When Ge2Bi2Se5 (No. 160) is calculated with rev-vdW-DF2, the atomic volume is 27.7 A^3/atom. We ran r2SCAN on Ga2SbTe4 (I4/m) and found that its atomic volume is 32.9 A^3/atom. When Cu2Ga3 (P-3m1) is calculated with r2SCAN, the atomic volume is 14.9 A^3/atom. When Ta8CoSi3 (No. 89) is calculated with HSE06, the atomic volume is 15.9 A^3/atom. When beryllium monosulfide (BeS) (No. 136) (+1% [001] uniaxial strain) is calculated with SevenNet-l3i5 (machine-learned potential), the atomic volume is 15.2 A^3/atom. We ran SevenNet-0 (machine-learned potential) on ordered In0.25Ga0.75P0.75Sb0.25 (No. 160) (biaxial ε∥ = -0.5%, (0001) plane) and found that its atomic volume is 24.0 A^3/atom. When LaPtSn (P-6m2) (-3.6% biaxial strain in the (11-20) plane) is calculated with rMS-RPBEl, the atomic volume is 23.9 A^3/atom. Experimentally, unstrained LaPtSn (Pnma) has a volume of 23.63 Å³/atom (diffraction). We ran r²SCAN+D3(BJ)-ATM on ordered Cs0.5K0.5CdP (No. 12) and found that its atomic volume is 29.6 A^3/atom. When Ni3Al2Bi (No. 187) is calculated with HSE06, the atomic volume is 15.5 A^3/atom. We ran r²SCAN+rVV10 on AgB (No. 166) and found that its atomic volume is 12.2 A^3/atom. When PdNiGe (P4/nmm) (-0.75% biaxial strain in the (110) plane) is calculated with HSE12s, the atomic volume is 13.2 A^3/atom. When WPdPt (Cmcm) (+1.2% biaxial strain in the (100) plane) is calculated with PET-MAD-S 1.6 (machine-learned potential), the atomic volume is 15.3 A^3/atom.